Computed values

Formula	Symmetry	System	Method	Remark	Calculated Eg^dir [eV]	experimental value
In6TeSe2S3	Cm	sheet, 2 layers	PBE+D3(BJ)	-	1.119	-
LiZnP (lithium zinc phosphide)	-	film with its surfaces parallel to the (110) planes, ca. 14 Å thick, outermost lithium exchanged for copper	r2SCAN meta-GGA	-	1.008	-
Cs2TiBrICl4	I4mm	(100) surface, 11.1 Å film	B3LYP	-	2.818	-
monoclinic MgCdZnO3	Cm	(010) surface plane, 10.0 Å slab	HSE06@PBE	-	2.884	-
orthorhombic Cd3Se2S	Cmc2_1	-	revTPSS	-	0.970	-
tetragonal Mg3Zn2O5	I4/mmm	(110) surface plane, 6.4 Å slab	B3LYP	-	4.550	-
rhombohedral GaAlPSb	R3m	(11-20) surface plane, 4.1 Å slab	PBE0@PBE	-	3.023	-
rhombohedral SnBi2Se2Te2	R3m	2D slab, 1-layer slab	HSE06 hybrid DFT	-	0.615	-
corundum-type indium sesquioxide	-	-	DFT (PBE)	-	1.245	In2O3 (Ia-3): optical gap = 3.75 eV (undoped)
rhombohedral TlSbTe2 (thallium antimony ditelluride)	R-3m	(11-20) surface plane, 9.0 Å slab	DFT (PBE)	-	1.031	-
tetragonal GaPO4 (gallium orthophosphate)	I-4	(100) surface plane, 9.9 Å slab	PBE0@PBE	-	5.951	bulk GaPO4 (P3121): band gap = 7.1 eV
ceria (cerium(IV) oxide)	-	(111) surface plane, 6.2 Å slab	DFT (PBE)	-	1.763	bulk CeO2 (fluorite, Fm-3m): smallest direct gap = 3.37 eV (powder, diffuse reflectance)
monoclinic Sb4SeTe5	C2/m	2D slab, 1-layer slab	HSE06@PBE	-	1.236	-
orthorhombic Pb2SSe	Pmn2_1	(100) surface plane, 6.4 Å slab	HSE06 hybrid DFT	-	1.489	bulk PbS0.5Se0.5 (alloy, Fm-3m): band gap = 0.33 eV (300 K)
monoclinic In4Ga2Se5S	Cm	2D slab, N = 2 layers	r2SCAN+D4	-	1.568	-
rhombohedral AuSbTe2	R3m	(11-20) surface plane, 4.1 Å slab	RPBE	doubtful: the gap is so narrow that the bands may be crossed or inverted	0.123	-